First-principles data

Co2WN3 (space group Cm)
functional: r2SCAN
largest atomic moment: 2.04 μB
magnetisation: 0.00 T
size of the spin polarisation at Fermi level: 0.00 %
lead of parallel spins over the best other order: -36 meV per magnetic atom

BaHf3TiV7O24 (space group P1, #1)
functional: HSE06
remark: the magnetic order is undecided
largest atomic moment: 0.71 μB
magnetisation: 0.11 T
lead of parallel spins over the best other order: 0.0 meV per magnetic atom

Mn3Fe3OsN7 (space group R3, #146)
functional: r2SCAN
remark: the magnetic order is undecided
largest atomic moment: 3.10 μB
magnetisation: 0.09 T
size of the spin polarisation at Fermi level: 5 %

RbKLi2Mn4As4 (space group Cm, #8)
functional: r2SCAN
largest atomic moment: 3.94 μB
magnetisation: 0.00 T
lead of parallel spins over the best other order: -362 meV per magnetic atom

CoTeSe (space group P21/c, #14)
functional: r2SCAN
largest atomic moment: 1.16 μB
magnetisation: 0.20 T
size of the spin polarisation at Fermi level: 100 %
lead of parallel spins over the best other order: 74 meV per magnetic atom

V2Mn7Rh2Ir8 (space group Immm, #71)
functional: r2SCAN
largest atomic moment: 3.50 μB
magnetisation: 0.00 T
size of the spin polarisation at Fermi level: 0.00 %
lead of parallel spins over the best other order: -209 meV per magnetic atom

Ti2Ge (space group P4/nmm, #129)
functional: r2SCAN
largest atomic moment: 0.55 μB
magnetisation: 0.00 T
size of the spin polarisation at Fermi level: 0.00 %
lead of parallel spins over the best other order: -8 meV per magnetic atom

Ti17Ir18Si (space group P4/mmm, #123)
functional: r2SCAN
largest atomic moment: 0.53 μB
magnetisation: 0.00 T
size of the spin polarisation at Fermi level: 0.00 %
lead of parallel spins over the best other order: -7 meV per magnetic atom

CoHPO3·H2O (space group Pnma, #62)
functional: r2SCAN+U+rVV10
largest atomic moment: 2.62 μB
magnetisation: 0.00 T
lead of parallel spins over the best other order: -4 meV per magnetic atom

Fe5As2Te2 (space group C2/m, #12)
functional: r2SCAN
largest atomic moment: 2.93 μB
magnetisation: 0.99 T
size of the spin polarisation at Fermi level: 11 %
lead of parallel spins over the best other order: 12 meV per magnetic atom

Ni6Nb2Mo2O17 (space group R32, #155)
functional: r2SCAN+U+rVV10
remark: the magnetic order is undecided
largest atomic moment: 1.70 μB
magnetisation: 0.15 T
lead of parallel spins over the best other order: -7.6 meV per magnetic atom

V3Te2Br4 (space group P-3m1, #164)
functional: r2SCAN+rVV10
largest atomic moment: 2.52 μB
magnetisation: 0.00 T
size of the spin polarisation at Fermi level: 0.00 %
lead of parallel spins over the best other order: -27 meV per magnetic atom

CrV2Te3 (space group Cmcm)
functional: r2SCAN+rVV10
remark: the magnetic order is undecided
largest atomic moment: 3.58 μB
magnetisation: 0.00 T
size of the spin polarisation at Fermi level: 0.00 %

NaPd7 (space group P63/mmc, #194)
functional: r2SCAN
remark: the magnetic order is undecided
largest atomic moment: 0.32 μB
magnetisation: 0.19 T
size of the spin polarisation at Fermi level: 40 %
lead of parallel spins over the best other order: 3 meV per magnetic atom

Fe2Pt (space group Cmmm, #65)
functional: r2SCAN
largest atomic moment: 3.17 μB
magnetisation: 1.86 T
size of the spin polarisation at Fermi level: 57 %
lead of parallel spins over the best other order: 98 meV per magnetic atom

IrSn2 (space group Im-3m, #229)
functional: r2SCAN
remark: the magnetic order is undecided
largest atomic moment: 0.29 μB
magnetisation: 0.00 T
size of the spin polarisation at Fermi level: 0.00 %
lead of parallel spins over the best other order: -1.3 meV per magnetic atom

FeCo2Be (space group Fm-3m, #225)
functional: r2SCAN
largest atomic moment: 2.74 μB
magnetisation: 1.48 T
size of the spin polarisation at Fermi level: 44 %
lead of parallel spins over the best other order: 120 meV per magnetic atom

GdMgAlSiN4 (space group I-4, #82)
functional: HSE06
remark: the magnetic order is undecided
largest atomic moment: 6.90 μB
magnetisation: 0.00 T
lead of parallel spins over the best other order: 0.0 meV per magnetic atom

Co7GeF16 (space group Pm)
functional: r2SCAN+U
largest atomic moment: 2.65 μB
magnetisation: 0.12 T
lead of parallel spins over the best other order: -12 meV per magnetic atom

NaHf3N4 (space group P63/mmc, #194)
functional: r2SCAN
largest atomic moment: 0.22 μB
magnetisation: 0.00 T
lead of parallel spins over the best other order: -41 meV per magnetic atom

Gd2Zr2O7 (space group Pmm2)
functional: r2SCAN
remark: the magnetic order is undecided
largest atomic moment: 6.85 μB
magnetisation: 0.00 T
lead of parallel spins over the best other order: -2.4 meV per magnetic atom

KAg23Ni7InF48 (space group P-1, #2)
functional: r2SCAN+U
remark: the magnetic order is undecided
largest atomic moment: 1.69 μB
lead of parallel spins over the best other order: -45 meV per magnetic atom

Sc2Mn3Co (space group C2/m, #12)
functional: r2SCAN
largest atomic moment: 3.31 μB
magnetisation: 0.30 T
size of the spin polarisation at Fermi level: 4 %
lead of parallel spins over the best other order: -106 meV per magnetic atom

CrRuRh2InAs12 (space group P-1, #2)
functional: r2SCAN
largest atomic moment: 2.72 μB
magnetisation: 0.11 T
size of the spin polarisation at Fermi level: 68 %
lead of parallel spins over the best other order: 7 meV per magnetic atom

Ba6Mn5Cr2O3(PO4)(P2O7)5 (space group P1, #1)
functional: r2SCAN+U
remark: the magnetic order is undecided
largest atomic moment: 4.21 μB
magnetisation: 0.00 T
lead of parallel spins over the best other order: -8.6 meV per magnetic atom

LiGdHg30Se8S24 (space group P1, #1)
functional: r2SCAN+rVV10
remark: the magnetic order is undecided
largest atomic moment: 6.96 μB
magnetisation: 0.05 T
lead of parallel spins over the best other order: 0.0 meV per magnetic atom

Y4Ag3F18 (space group I-43m, #217)
functional: r2SCAN
remark: the magnetic order is undecided
largest atomic moment: 0.58 μB
magnetisation: 0.04 T
lead of parallel spins over the best other order: -2 meV per magnetic atom

Co2TaSbO6 (space group P-3, #147)
functional: r2SCAN+U+rVV10
largest atomic moment: 2.59 μB
magnetisation: 0.00 T
lead of parallel spins over the best other order: -3 meV per magnetic atom

SnV2Br6 (space group P321, #150)
functional: r2SCAN+rVV10
largest atomic moment: 2.50 μB
magnetisation: 0.00 T
lead of parallel spins over the best other order: -116.2 meV per magnetic atom

Ni5Pt4 (space group I4/mmm, #139)
functional: r2SCAN
largest atomic moment: 1.01 μB
magnetisation: 0.59 T
size of the spin polarisation at Fermi level: 75 %
lead of parallel spins over the best other order: 14 meV per magnetic atom

Co3(PO4)2 (space group Cmce)
functional: HSE06
largest atomic moment: 2.65 μB
magnetisation: 0.00 T
lead of parallel spins over the best other order: -3 meV per magnetic atom
experiment: Co3(PO4)2 (P21/c): ordered moment 3.49 μB (single crystal, for Co, 4.2 K, single-crystal neutron diffraction)

LaFe9Si4 (space group I4/mcm, #140)
functional: r2SCAN
largest atomic moment: 2.57 μB
magnetisation: 1.33 T
size of the spin polarisation at Fermi level: 5 %
lead of parallel spins over the best other order: 6 meV per magnetic atom